{"compound": "HgTe", "space_group": "P3221", "method": "MACE-MPA-0 (machine-learned potential)", "lowest optical phonon at the zone centre (negative if imaginary) [cm⁻¹]": 23.56}
{"compound": "RbScTe2", "space_group": "P63/mmc", "method": "PET-MAD-S 1.6 (machine-learned potential)", "remark": "without LO-TO splitting", "highest zone-center phonon [cm-1]": 256}
{"compound": "cubic BP", "method": "AM05", "remark": "without LO-TO splitting", "highest zone-center phonon [cm-1]": 813, "experiment": "highest zone-centre phonon = 794 cm⁻¹ (zinc blende, 300 K, Raman scattering)"}
{"compound": "tetragonal CsAgZnTe2", "space_group": "I-4m2", "method": "mBEEF", "electron effective mass [m_e]": 0.24}
{"compound": "tetragonal Sc2VAlN", "space_group": "P4/mmm", "method": "DFT (PBEsol)", "calculated band gap [eV]": 0.00}
{"compound": "AlGeO3", "space_group": "P-31m", "system": "at 2.5 GPa", "method": "DFT (PBEsol)", "lowest optical phonon at the zone centre (negative if imaginary) [cm⁻¹]": 192.6, "mean lattice thermal conductivity at 300 K [W/(m K)]": 43.05, "lattice thermal conductivity across the c axis at 300 K [W/(m K)]": 48.86, "lattice thermal conductivity along the c axis at 300 K [W/(m K)]": 31.45, "mean lattice thermal conductivity at 300 K with a single isotope of each element [W/(m K)]": 44.63}
{"compound": "monoclinic Be2Si2BiSb3", "space_group": "C2", "method": "MACE-MPA-0 (machine-learned potential)", "formation energy [eV/atom]": 0.18}
{"compound": "cubic CaZrF6", "space_group": "Fm-3m", "system": "+1.6% biaxial strain in the (001) plane", "method": "r2SCAN meta-GGA", "remark": "without LO-TO splitting", "highest zone-center phonon [cm-1]": 611, "experiment": "unstrained CaZrF6 (Fm-3m): highest zone-centre phonon = 637 cm⁻¹ (powder, 295 K, micro-Raman)"}
{"compound": "monoclinic Ir2SbAsSe2", "space_group": "P2_1", "method": "DFT (PBEsol)", "hole mass (harmonic mean over directions) [m_e]": 0.404, "shear modulus (Hill average) [GPa]": 93.88, "Young's modulus (Hill average) [GPa]": 235.5, "highest zone-centre vibration of the computed cell [cm⁻¹]": 259.2, "energy of mixing from IrSbSe and IrAsSe in the P213 structure [meV/atom]": 28.62, "Poisson's ratio (Hill average)": 0.254}
{"compound": "rhombohedral In2Al3P2Sb3", "space_group": "R3m", "method": "r2SCAN meta-GGA", "remark": "without LO-TO splitting", "highest zone-center phonon [cm-1]": 420}
{"compound": "LuYBi2", "space_group": "C2/m", "method": "r2SCAN meta-GGA", "volume [Å³/atom]": 30.7}
{"compound": "rhombohedral In3Ga3AlSb7", "space_group": "R3m", "method": "DFT (PBEsol)", "lowest optical phonon at the zone centre (negative if imaginary) [cm⁻¹]": 21.57}
{"compound": "tetragonal MgLaPd2Al", "space_group": "I-4m2", "method": "HSE06 hybrid DFT", "density of states within about 0.2 eV of the Fermi level [states/eV per atom]": 0.461}
{"compound": "trigonal Ta2VPd9", "space_group": "P-3m1", "method": "HSE06 hybrid DFT", "magnetic moment [μB/atom]": 0.26}
{"compound": "tetragonal Sc3Cu2Zn", "space_group": "P4/mmm", "method": "PET-OMat-S (machine-learned potential)", "elastic constant C44 [GPa]": 51.66, "Poisson's ratio (Hill average)": 0.287, "longitudinal speed of sound in a polycrystal [km/s]": 5.085, "transverse speed of sound in a polycrystal [km/s]": 2.780, "elastic Debye temperature [K]": 353.9}
{"compound": "hexagonal ScTiN", "space_group": "P-6m2", "method": "r2SCAN meta-GGA", "volume [Å³/atom]": 13.9}
{"compound": "orthorhombic VMoSi2", "space_group": "Pmm2", "method": "PET-MAD-S 1.6 (machine-learned potential)", "remark": "doubtful: it relaxed to a cell whose proportions differ from the given one's by over 8%", "shear modulus (Hill average) [GPa]": 72.96, "Young's modulus (Hill average) [GPa]": 193.3, "Poisson's ratio (Hill average)": 0.325, "longitudinal speed of sound in a polycrystal [km/s]": 6.749, "transverse speed of sound in a polycrystal [km/s]": 3.436, "elastic Debye temperature [K]": 479.8}
{"compound": "Al2GaP3Ge3S3", "space_group": "P31m", "method": "r²SCAN+rVV10", "energy of mixing from AlPGeS and GaPGeS in the P3m1 structure [meV/atom]": -2.916}
{"compound": "Hf6Nb2MoIn3", "space_group": "Cmmm", "method": "PET-OMat-S (machine-learned potential)", "volume [Å³/atom]": 20.8}
{"compound": "orthorhombic K2Li2TiSe4", "space_group": "C222", "system": "on the lattice of K2Li2TiTe4", "method": "HSE06 hybrid DFT", "calculated smallest direct gap [eV]": 3.054}
{"compound": "tetragonal RbGaF4", "space_group": "P4/mmm", "method": "r2SCAN meta-GGA", "electron effective mass [m_e]": 0.52}
{"compound": "tetragonal Ti3Au", "space_group": "P4/mmm", "system": "+2% biaxial strain in the (001) plane", "method": "LDA+SOC", "density of states within about 0.2 eV of the Fermi level [states/eV per atom]": 1.008, "mean Fermi velocity [10⁵ m/s]": 2.124}
{"compound": "Au2PdInSb", "space_group": "P3m1", "method": "PET-OMat-S (machine-learned potential)", "shear modulus (Hill average) [GPa]": 10.38, "Young's modulus (Hill average) [GPa]": 29.83, "elastic constant C11 [GPa]": 87.68, "elastic constant C12 [GPa]": 66.95, "elastic constant C13 [GPa]": 77.50, "elastic constant C33 [GPa]": 97.84}
{"compound": "orthorhombic Ga2Al2B3P7", "space_group": "Imm2", "method": "PBE0", "volume [Å³/atom]": 16.2}